Simulation summary

formula & symmetry & system & method & result & measured \\
\hline
Ge$_{5}$C & P$\bar{3}$m1 & Si incorporated on the Ge sublattice (site 4 of 5), sublattice concentration 1/40 & DFT-r2SCAN & lattice constant a 3.778 Å; lattice constant c 18.56 Å; mean distance from the doped site to its 4 nearest neighbours 2.350 Å; change in volume per atom -0.308 % & - \\
intermetallic CaYPt$_{2}$ & Fm$\bar{3}$m & Al incorporated on the Pt sublattice, sublattice concentration 1/16 & DFT-r2SCAN & lattice constant a 6.951 Å; mean distance from the doped site to its 8 nearest neighbours 3.082 Å; change in volume per atom 0.951 % & - \\
β-vanadium(V) oxide & - & - & rVV10 & lattice constant a 6.363 Å; lattice constant b 3.567 Å; lattice constant c 7.185 Å & a = 7.102, b = 3.567, c = 6.274 Å (powder X-ray diffraction, on the paper's own axes) \\
magnesium silver silicide (Mg$_{7}$AgSi$_{4}$) & Cm & far configuration & DFT-r2SCAN & lattice constant a 14.02 Å; lattice constant b 8.207 Å; lattice constant c 10.60 Å; shortest distance between the two Ag atoms 4.104 Å & - \\
K$_{6}$O$_{2}$Se & P$\bar{3}$1m & - & DFT-HSE06 & lattice constant a 6.973 Å; lattice constant c 6.906 Å; density 1.974 g/cm³; mean distance to the nearest neighbour 2.685 Å; shortest distance between two atoms 2.604 Å & - \\
Sr5Bi3 & P63/mcm & - & DFT-r2SCAN & lattice constant a 9.731 Å; lattice constant c 7.571 Å & a = 9.63, c = 7.63 Å (Mn5Si3 type, X-ray diffraction) \\
Cd2GeAs4 & Pnma & - & DFT-r2SCAN & lattice constant a 7.294 Å; lattice constant b 7.478 Å; lattice constant c 12.73 Å & a = 7.182, b = 7.42, c = 12.671 Å (diffraction, on the paper's own axes) \\
calcium platinum phosphide (Ca$_{2}$Pt$_{5}$P$_{2}$) & P4/mmm & Y incorporated on the Ca sublattice (16-fold site), sublattice concentration 1/8 & DFT-r2SCAN & lattice constant a 4.144 Å; lattice constant c 8.709 Å; mean distance from the doped site to its 16 nearest neighbours 3.102 Å; change in volume per atom 0.182 % & - \\
titanium tin hydride (Ti$_{3}$SnH) & Pm$\bar{3}$m & - & DFT-r2SCAN & lattice constant a 4.161 Å & - \\
Hf$_{6}$BGe$_{2}$ & P31m & W incorporated on the Hf sublattice (14-fold site), sublattice concentration 1/18 & DFT-r2SCAN & lattice constant a 7.227 Å; lattice constant c 3.565 Å; mean distance from the doped site to its 2 nearest neighbours 2.372 Å; change in volume per atom -1.664 % & - \\
Pd3Ag & Cmmm & Zn substituting for Pd (next to 4 Ag and 8 Pd), 1 in 27 & DFT-r2SCAN & lattice constant a 5.547 Å; lattice constant b 8.016 Å; lattice constant c 2.767 Å; mean distance from the doped site to its 12 nearest neighbours 2.768 Å; change in volume per atom -0.288 % & - \\
argyrodite Li$_{6}$PO$_{5}$Br & - & - & DFT-r2SCAN & lattice constant a 8.272 Å & a = 8.297 Å (X-ray diffraction) \\
TiS$_{2}$ (titanium disulfide) & I4$_{1}$/amd & Nb incorporated on the Ti sublattice, sublattice concentration 1/8 & DFT-r2SCAN & lattice constant a 6.953 Å; lattice constant c 9.808 Å; mean distance from the doped site to its 6 nearest neighbours 2.458 Å; change in volume per atom 0.439 % & - \\
gold tin antimonide (AuSn$_{4}$Sb$_{3}$) & Pmn2$_{1}$ & - & DFT-r2SCAN & lattice constant a 9.225 Å; lattice constant b 7.993 Å; lattice constant c 7.598 Å; density 6.148 g/cm³; mean distance to the nearest neighbour 2.732 Å; shortest distance between two atoms 2.634 Å & - \\
cerium scandium antimonide (CeScSb) & I4/mmm & - & DFT-PBEsol & lattice constant a 4.403 Å; lattice constant c 16.25 Å & - \\
ZnNa$_{2}$Ge$_{2}$S$_{6}$ & Cc & - & DFT-r2SCAN & lattice constant a 7.306 Å; lattice constant b 12.39 Å; lattice constant c 11.54 Å & - \\